Simulation summary

According to PET-OMAD-S (machine-learned potential), GeSi$_2$N$_4$ in No. 6 (uniaxial [010] strain of -2%) has a V/N of 11 Å³ per atom.
According to PBE, Ta4Nb3C7 in R-3m (+2% biaxial strain in the (0001) plane) has a V/N of 12 Å³ per atom.
At the rev-vdW-DF2 level, CuGeSb$_2$S$_5$ in No. 156 shows a V/N of 21 Å³ per atom.
At the r2SCAN level, hexagonal-diamond Ge in No. 194 shows a V/N of 23 Å³ per atom. Experimentally, Ge (Fd-3m) has a volume of 22.63 Å³/atom (298 K, diffraction).